We ran DFT (PBEsol) on Ba3SrZn2As2Sb2 in No. 6 and found that its V/N is 33 A^3/atom.

We ran DFT (PBEsol) on RbKPdBr4 in No. 47 and found that its V/N is 35 A^3/atom.

We ran r2SCAN meta-GGA on GaAlB2N4 in No. 8 (biaxially strained by -1.6% in the (100) plane) and found that its V/N is 8 A^3/atom.

When ICl (iodine chloride) in No. 63 is calculated with HSE06+D3, the V/N is 39 A^3/atom. As measured, ICl (P21/c) has a volume of 35.72 Å³/atom (diffraction).